## orthorhombic MgCs<sub>2</sub>Si [Cmcm]
BEEF-vdW results
volume: 44 Å³ per atom

## Pd3In [Pm-3m]
r²SCAN results
cell length a: 4.006 Å

## InAlGa3Sb5 [Cm]
HSE06 results
remark: doubtful: it includes the strain energy of another functional's geometry
ΔH<sub>mix</sub> relative to InAl<sub>4</sub>Sb<sub>5</sub> (Imm2) and InGa<sub>4</sub>Sb<sub>5</sub> (Imm2): 1.943 meV atom⁻¹

## Hf6CoPd2 [Amm2], (010) surface, 6.9 Å film
HSE06 results
electron work function: 4.0 eV

## tetragonal ordered RuGe<sub>0.25</sub>Si<sub>0.75</sub>(110) surface [P4/mmm], thickness t = 6.2 Å
PBEsol results
specific surface energy: 1.9 J m⁻²

## triclinic ordered CdBe<sub>2</sub>Se<sub>2.5</sub>S<sub>0.5</sub> [P1]
PET-OMAD-S (machine-learned potential) results
G<sub>VRH</sub>: 34.70 GPa
Hill-averaged Young's modulus: 88.87 GPa
frequency of the highest optical mode at Γ in the computed cell: 525.3 cm^-1
ΔH<sub>mix</sub> relative to CdBe<sub>2</sub>S<sub>3</sub> (Cc) and CdBe<sub>2</sub>Se<sub>3</sub> (Cc): 3.595 meV atom⁻¹
VRH Poisson's ratio: 0.281
longitudinal sound speed in the polycrystalline material: 4.823 km s⁻¹

## hexagonal Pd<sub>6</sub>Ca<sub>2</sub>Sb<sub>3</sub> [P-62m]
r²SCAN results
formation energy: -0.7 eV/atom

## ScTe<sub>3</sub>, nanosheet
PBEsol results
density of electronic states g(E) within roughly 0.4 eV on either side of the Fermi level: 0.283 states/eV per atom

## PdMgF<sub>4</sub>, (010)-oriented film, t<sub>film</sub> ≈ 13 Å, surface ∥ parent {110}_tet, H replacing the outermost F
SG4 results
electron work function: 5.7 eV

## tetragonal AuCuO<sub>2</sub> [I4<sub>1</sub>22], substitutional nickel on the gold site, 1 of 8 replaced
MS-B86bl results
density of electronic states g(E) within roughly 0.4 eV on either side of the Fermi level: 0.476 states/eV per atom

## hexagonal CdPbSe<sub>2</sub>(10-10) surface [P6<sub>3</sub>mc], thickness t = 7.3 Å
rev-vdW-DF2 results
EA: 4.1 eV

## rhombohedral Ti<sub>2</sub>CSb(11-20) surface [R-3m], thickness t = 9.6 Å
SevenNet-l3i5 (machine-learned potential) results
specific surface energy: 1.5 J m⁻²

## orthorhombic ordered Si<sub>0.5</sub>Sn<sub>0.5</sub>(001) surface [Fmmm], 11.0 Å thick hydrogen-passivated film
rev-vdW-DF2 results
theoretical electronic band gap: 0.0 eV

## monoclinic ordered Ga<sub>0.25</sub>Al<sub>0.75</sub>As<sub>0.5</sub>P<sub>0.5</sub> [Pm]
PBEsol results
K<sub>0</sub>: 79 GPa

## monoclinic Pt<sub>2</sub>Ir<sub>7</sub>La<sub>3</sub> [C2/m], substitutional hafnium on the lanthanum site (16-fold site), 1 of 9 replaced
r2SCAN+SOC results
density of electronic states g(E) within roughly 0.4 eV on either side of the Fermi level: 0.757 states/eV per atom

## tetragonal Al<sub>2</sub>MgSe<sub>4</sub> [I-4], neutral magnesium monovacancy, 35-atom simulation cell
LDA results
total magnetic moment per cell: 2 μ_B
maximum atom-resolved spin moment: 0.377 μ_B

## BaGa [P63/mmc], (11-20) surface, 16.8 Å film
PBEsol results
specific surface energy: 0.6 J m⁻²

## CeCoC2 [Cc]
r²SCAN results
cell length a: 5.263 Å
cell parameter along the b axis: 5.265 Å
lattice parameter c: 7.359 Å
theoretical density: 7.396 g/cm^3
mean nearest-neighbour (NN) spacing: 1.839 Å
β (conventional cell): 100.8 degrees
lab value: b = 5.386 Å (diffraction, on the paper's own axes)

## orthorhombic Ta<sub>3</sub>N<sub>5</sub> [Cmcm], substitutional rhenium on the tantalum site (site 2 of 2), 1 of 18 replaced
HSE06 results
substitution energy: 4.5 eV

## Mg3Ag12Al [P4/mmm], neutral Mg-on-Ag antisite (site 4 of 5), 32-atom cell
r²SCAN results
density of electronic states g(E) within roughly 0.4 eV on either side of the Fermi level: 0.304 states/eV per atom

## tetragonal RhNbCa [P4/nmm], substitutional zirconium on the calcium site, 1 of 8 replaced
LDA results
remark: doubtful: it includes the strain energy of another functional's geometry
substitution energy: 0.7 eV

## Mg3S2Se [Immm]
LDA results
theoretical largest eigenvalue gap in the neighborhood of the Fermi level: 2.115 eV
theoretical occupied-unoccupied gap: 2.115 eV

## rhombohedral ordered W<sub>0.6</sub>Mo<sub>0.4</sub>(0001) surface [R-3m], thickness t = 4.5 Å
PBEsol results
electron work function: 4.0 eV

## orthorhombic ZnPtSr [Pnma], substitutional cadmium on the zinc site, 25% Cd-doped
r2SCAN-L results
density of electronic states g(E) within roughly 0.4 eV on either side of the Fermi level: 0.348 states/eV per atom